Calculated properties

Q: What does PBE give for O-site As (next to 1 S) in a sheet of HfZrSeS$_{3}$O$_{2}$ (doped with 12.5% arsenic, biaxially strained in-plane by -2%) (remark: doubtful: the moment doesn't fit the electron count, so bands are partly filled on this k-mesh)?
A: The total magnetic moment per cell is 0.591 μB and the max. atomic spin moment m$_{s}$ is 0.119 μB.

Task: estimate the r2SCAN result for a neutral vanadium vacancy in TiVC$_{2}$ [R$\bar{3}$m] (28-atom cell, chemical potentials of the pure elements).
Answer: formation energy E$_{f}$ 6.4 eV

Task: estimate the rev-vdW-DF2 result for Ge$_{2}$BiSb$_{3}$Te$_{8}$ [Pm].
Answer: atomic volume 32 Å³ per atom

Q: What does PBEsol give for CoNi2 [P-3m1]?
A: The a is 2.452 angstrom, the lattice parameter c is 6.021 angstrom, the ρ$_{calc}$ is 9.339 g cm⁻³, the nearest-neighbor distance averaged over all atoms is 2.447 angstrom and the shortest interatomic contact is 2.447 angstrom.

Q: What does PBE give for a (101)-oriented surface of low cristobalite (SiO$_{2}$) (film 8.0 angstroms in thickness)?
A: The CBM depth below vacuum is 3.0 eV.
Experiment gives SiO2 (amorphous) an electron affinity of 0.9 eV (298 K).

Q: What does r2SCAN give for BaFe$_{2}$PAs [I4mm] (remark: doubtful: it includes the strain energy of another functional's geometry)?
A: The enthalpy of formation is -0.6 eV/atom.

Task: estimate the PBEsol result for a nanosheet of ScTeCl (with +1% equibiaxial strain applied in the sheet plane) (remark: doubtful).
Answer: ionisation energy 4.7 eV

Q: What does r2SCAN give for a (110)-oriented surface of RuCuAl$_{2}$ [P4/mmm] (film 8.6 angstroms in thickness)?
A: The E$_{vac}$ − E$_{F}$ is 4.8 eV.

Task: estimate the PBE result for a (010)-oriented surface of VPtNi [Imm2] (film 11.0 angstroms in thickness).
Answer: N(E) within ~0.2 eV of E$_{F}$ 1.274 states/eV per atom

Task: estimate the PBEsol result for the (11-20) surface of Zn4SSeTe2 [P3m1] (6.1 Å film).
Answer: CBM depth below vacuum 3.4 eV

Task: estimate the PBE+D3(BJ) result for a nanosheet of ZrMo$_{2}$O$_{8}$ [P$\bar{3}$m1] (2 monolayers).
Answer: CBM depth below vacuum 5.6 eV

Q: What does PBE give for D019 Ti3In [P63/mmc] (remark: doubtful: it includes the strain energy of another functional's geometry)?
A: The enthalpy of formation is -0.1 eV/atom.

Q: What does PBE give for a neutral O interstitial defect in Ge [R$\bar{3}$m] (32-atom supercell at +1.6% (111) epitaxial strain)?
A: The greatest distance moved by any host atom is 0.446 angstrom.

Q: What does PBE+U give for a (010)-oriented surface of ScCu$_{2}$InO$_{4}$ [C2/m] (film 8.1 angstroms in thickness) (remark: doubtful: it includes the strain energy of another functional's geometry)?
A: The E$_{surf}$ is 0.9 J/m2.

Q: What does MACE-MPA-0 (machine-learned potential) give for a (110)-oriented surface of β-NiAl (film 12.3 angstroms in thickness)?
A: The E$_{surf}$ is 1.6 J/m2.

Task: estimate the HSE06@PBE result for a (110)-oriented surface of zincblende ZnS (film 7.6 angstroms in thickness).
Answer: CBM depth below vacuum 3.3 eV
Experimentally, the (110) surface of ZnS (F-43m) has an electron affinity of 3.8 eV ((110) face, photoemission ionisation energy minus band gap).

Task: estimate the r2SCAN result for a (100)-oriented surface of LaPd$_{2}$Sb$_{2}$ [P4/nmm] (film 7.0 angstroms in thickness) (remark: doubtful: it includes the strain energy of another functional's geometry).
Answer: E$_{surf}$ 0.9 J/m2

Task: estimate the SevenNet-l3i5+D3(BJ) (machine-learned potential) result for a nanosheet of In$_{2}$SeS [R3m] (1-layer slab).
Answer: enthalpy of formation -0.5 eV/atom

Task: estimate the LDA result for ferroelectric LiTaO$_{3}$.
Answer: Hill-averaged shear modulus G$_{H}$ 94.89 GPa, Hill-averaged Young's modulus 232.4 GPa, elastic tensor component C$_{11}$ 249.2 GPa, elastic tensor component C$_{12}$ 59.62 GPa, elastic tensor component C$_{13}$ 93.36 GPa and elastic tensor component C$_{33}$ 284.6 GPa
Experimentally, it has a shear modulus of 92.02 GPa (trigonal, 298 K, Hill average of single-crystal elastic constants), a Young's modulus of 200 GPa (approximate value), a C11 of 228 GPa (single crystal, 298 K, constant field), a C12 of 47 GPa (single crystal, 298 K), a C13 of 80 GPa (single crystal, 298 K, constant field) and a C33 of 282.7 GPa (trigonal, single crystal, 293 K, ultrasonic).

Q: What does WC give for SnGeSi$_{4}$O$_{12}$ [C222]?
A: The CBM effective mass is 1.96 m0.

Task: estimate the AM05 result for P substituting for As in Na3AsSe3 [P213] (1 in 4).
Answer: calculated largest gap near E$_{F}$ 1.884 eV and calculated E$_{gap}$ (HOMO-LUMO) 1.884 eV

Q: What does HSE06 give for a (010)-oriented surface of Hg$_{2}$ZnTe$_{3}$ [Imm2] (film 13.8 angstroms in thickness)?
A: The calculated band gap E$_{g}$ is 1.3 eV.

Task: estimate the MACE-MPA-0 (machine-learned potential) result for TiAl$_{3}$O$_{6}$ [R3].
Answer: v$_{t}$ (polycrystal) 5.218 km s⁻¹ and Θ$_{D}$ (elastic) 826.9 K

Q: What does PBEsol give for Ga$_{6}$PAs$_{5}$ [P3m1]?
A: The a is 3.962 angstrom and the lattice parameter c is 19.61 angstrom.